First-principles data

1. TiCo2NiSi2 (space group Pmn21): SevenNet-l3i5 (machine-learned potential) shear modulus (Hill average) 58.22 GPa, Young's modulus (Hill average) 158.1 GPa
2. Sr2AgAuAs2 (space group P-6m2, hexagonal): PET-OMat-S (machine-learned potential) shear modulus (Hill average) 29.10 GPa, Young's modulus (Hill average) 73.64 GPa, elastic constant C11 119.1 GPa, elastic constant C12 47.88 GPa, elastic constant C13 26.81 GPa, elastic constant C33 62.30 GPa
3. 2H-CaGe2: DFT-LDA shear modulus (Hill average) 38.31 GPa, Young's modulus (Hill average) 94.16 GPa, energy relative to the R-3m structure 0.49 meV/atom, Poisson's ratio (Hill average) 0.229, longitudinal speed of sound in a polycrystal 4.868 km/s, transverse speed of sound in a polycrystal 2.886 km/s
4. WReO6 (space group Pmma): DFT-LDA shear modulus (Hill average) 76.17 GPa, Young's modulus (Hill average) 183.2 GPa, Poisson's ratio (Hill average) 0.203
5. CaZn5O6 (space group P31m, trigonal): rigid-ion Morse (force field) shear modulus (Hill average) 31.06 GPa, Young's modulus (Hill average) 86.43 GPa, elastic constant C11 183.1 GPa, elastic constant C12 125.2 GPa, elastic constant C13 111.6 GPa, elastic constant C33 146.9 GPa
6. HfW2Ti5C8 (space group C2/m, monoclinic): PET-OMat-S (machine-learned potential) shear modulus (Hill average) 183.4 GPa, Young's modulus (Hill average) 448.8 GPa, Poisson's ratio (Hill average) 0.224, longitudinal speed of sound in a polycrystal 7.700 km/s, transverse speed of sound in a polycrystal 4.595 km/s, elastic Debye temperature 690.8 K
7. SnO2 (space group P3_221, trigonal): DFT (PBE) shear modulus (Hill average) 6.71 GPa, Young's modulus (Hill average) 17.62 GPa, elastic constant C11 19.96 GPa, elastic constant C12 11.42 GPa, elastic constant C13 10.29 GPa; vs experiment: SnO2 (P42/mnm): shear modulus 101 GPa (single crystal, Voigt-Reuss-Hill average of ultrasonic elastic constants), Young's modulus 230 GPa (typical, dense ceramic)
8. Sc2GeSiO7 (space group Cm, monoclinic): MACE-MPA-0 (machine-learned potential) shear modulus (Hill average) 59.82 GPa, Young's modulus (Hill average) 158.2 GPa, Poisson's ratio (Hill average) 0.322, longitudinal speed of sound in a polycrystal 7.850 km/s, transverse speed of sound in a polycrystal 4.021 km/s, elastic Debye temperature 580.2 K
9. InGa3As4 (space group Cm, monoclinic): DFT (PBEsol) (remark: doubtful) shear modulus (Hill average) 35.67 GPa, Young's modulus (Hill average) 89.88 GPa, Poisson's ratio (Hill average) 0.260, Vickers hardness (empirical estimate) 5.386 GPa, longitudinal speed of sound in a polycrystal 4.514 km/s, transverse speed of sound in a polycrystal 2.571 km/s
10. B1 InN: AM05 shear modulus (Hill average) 101.9 GPa, Young's modulus (Hill average) 256.7 GPa, elastic constant C11 282.0 GPa, elastic constant C12 125.6 GPa, elastic constant C44 121.7 GPa, Poisson's ratio (Hill average) 0.259
11. Fe2PtNi (space group I4/mmm): EAM (force field) shear modulus (Hill average) 45.19 GPa, Young's modulus (Hill average) 124.7 GPa, elastic constant C11 187.0 GPa, elastic constant C12 164.1 GPa, elastic constant C13 162.4 GPa, elastic constant C33 213.8 GPa
12. AlP (space group Pa-3), on the lattice of AlAs: MACE-MPA-0 (machine-learned potential) shear modulus (Hill average) 38.04 GPa, Young's modulus (Hill average) 91.17 GPa, elastic constant C11 103.2 GPa, elastic constant C12 23.96 GPa, elastic constant C44 37.01 GPa, Poisson's ratio (Hill average) 0.198